{"formula": "cubic Ba₃AsBr₃", "sg": "Pm3̄m", "xc": "r2SCAN+D3(BJ)", "volume [A^3/atom]": 40.8}
{"formula": "monoclinic Sr₂P₂O₂S₃", "sg": "C2/m", "xc": "r²SCAN", "hole effective mass (harmonic mean over directions) [m_0]": 0.351}
{"formula": "hexagonal Sn₅Si", "sg": "P6̄2m", "xc": "r²SCAN", "in-plane Drude plasma frequency [eV]": 10.14, "ρ × λ (directional average) [10⁻¹⁶ Ω m²]": 7.043, "ρλ figure of merit for basal-plane transport [10⁻¹⁶ Ω m²]": 7.105, "c-axis resistivity–mean free path product [10⁻¹⁶ Ω m²]": 6.923}
{"formula": "hexagonal Nb₅Zn", "sg": "P6̄2m", "case": "on the lattice of Zr5Zn", "xc": "GGA-PBEsol", "DOS within ~0.2 eV of EF [states/eV per atom]": 1.456, "direction-averaged ωp [eV]": 3.446, "in-plane Drude plasma frequency [eV]": 3.615, "unscreened plasma frequency along c [eV]": 3.079, "ρ × λ (directional average) [10⁻¹⁶ Ω m²]": 10.94, "ρλ figure of merit for basal-plane transport [10⁻¹⁶ Ω m²]": 10.29}
{"formula": "hexagonal Mn₂N", "sg": "P6₃/mmc", "xc": "MACE-MPA-0 (machine-learned potential)", "lowest zone-centre optic mode frequency (negative when imaginary) [cm⁻¹]": 103.3}
{"formula": "rhombohedral Mg₃ZnSTe₃", "sg": "R3m", "xc": "TPSS", "theoretical band gap [eV]": 1.79}
{"formula": "rhombohedral Sn₃SbO₄F₃", "sg": "R3", "xc": "HSE", "remark": "doubtful: it includes the strain energy of another functional's geometry", "ΔHf [eV/atom]": -1.62}
{"formula": "hexagonal Zn₂CoSn", "sg": "P6₃/mmc", "xc": "MACE-MPA-0 (machine-learned potential)", "isotropic shear modulus μ (Hill approximation) [GPa]": 34.88, "Hill Young's modulus EH [GPa]": 94.49, "elastic modulus C11 [GPa]": 179.5, "elastic modulus C12 [GPa]": 122.8, "elastic modulus C13 [GPa]": 58.30, "elastic modulus C33 [GPa]": 156.5}
{"formula": "rhombohedral In₃Ga₂B₂As₇", "sg": "R3m", "xc": "N12", "remark": "doubtful: it includes the strain energy of another functional's geometry", "ΔHf [eV/atom]": 0.08}
{"formula": "tetragonal ScAg₂Si₂", "sg": "I4/mmm", "xc": "PET-OMat-S (machine-learned potential)", "remark": "without LO-TO splitting", "highest-frequency Γ mode without LO–TO splitting [cm⁻¹]": 513}
{"formula": "LiCd2GaTe4", "sg": "I-42m", "xc": "GGA-PBEsol", "average electron effective mass [m_0]": 0.12}
{"formula": "monoclinic WSSe", "sg": "C2/m", "xc": "r2SCAN+rVV10", "ΔHf [eV/atom]": -0.51}
{"formula": "hexagonal LiO", "sg": "P6₃/mmc", "case": "+1.6% biaxial strain in the (10-10) plane", "xc": "r²SCAN", "theoretical band gap [eV]": 2.66, "experimental value": "unstrained LiO (P63/mmc): optical gap = 3.0 eV (powder, 295 K, UV/Vis diffuse reflectance)"}
{"formula": "LaIrIn3", "sg": "I4mm", "xc": "GGA-PBEsol", "remark": "without LO-TO splitting", "highest-frequency Γ mode without LO–TO splitting [cm⁻¹]": 192}
{"formula": "WPtAg", "sg": "P4/nmm", "xc": "HSE", "volume [A^3/atom]": 16.0}
{"formula": "tetragonal Ga₂Se₂Te", "sg": "I4₁md", "case": "+1% uniaxial strain along [001], other dimensions held", "xc": "B3PW91", "theoretical lowest direct band-gap energy E_dir [eV]": 2.907}
{"formula": "HgZnSn2P4", "sg": "I-4", "xc": "r²SCAN", "remark": "without LO-TO splitting", "highest-frequency Γ mode without LO–TO splitting [cm⁻¹]": 352}
{"formula": "trigonal CsTiO₆Cl", "sg": "P312", "case": "-1.2% biaxial strain in the (0001) plane", "xc": "HSE", "theoretical band gap [eV]": 2.95}
{"formula": "rhombohedral NaH₃N₃C₃O₃Cl", "sg": "R3m", "case": "-1.5% biaxial strain in the (0001) plane", "xc": "r2SCAN+D4", "elastic strain energy [meV/atom]": 1.261, "direction-averaged in-plane stress σip (positive for tension) [GPa]": -1.042}
{"formula": "triclinic KCaI₂Br", "sg": "P1", "case": "+2% biaxial strain in the (001) plane", "xc": "GGA-PBEsol", "static εr": 6.4}
{"formula": "orthorhombic Ba₄Pd₄TeSe₃", "sg": "Imm2", "xc": "SevenNet-0 (machine-learned potential)", "isotropic shear modulus μ (Hill approximation) [GPa]": 18.45, "Hill Young's modulus EH [GPa]": 49.83, "highest Γ-point phonon frequency of the simulation cell [cm⁻¹]": 128.3, "mixing energy relative to BaPdTe and BaPdSe in the P63/mmc structure [meV/atom]": 3.773, "Poisson's ratio (Hill)": 0.351, "longitudinal wave velocity of the polycrystalline aggregate [km s⁻¹]": 3.461}
{"formula": "orthorhombic NbRh₅", "sg": "Cmmm", "xc": "HSE", "remark": "without LO-TO splitting", "highest-frequency Γ mode without LO–TO splitting [cm⁻¹]": 264}
{"formula": "tetragonal Ga₂SbS₄", "sg": "I4/m", "case": "+2.4% biaxial strain in the (001) plane", "xc": "r²SCAN", "remark": "without LO-TO splitting", "highest-frequency Γ mode without LO–TO splitting [cm⁻¹]": 392}
{"formula": "FeSi", "sg": "Pm-3m", "xc": "HSE12", "theoretical band gap [eV]": 0.00, "experimental value": "FeSi (B20, P213): band gap = 0.06 eV (approximate value)"}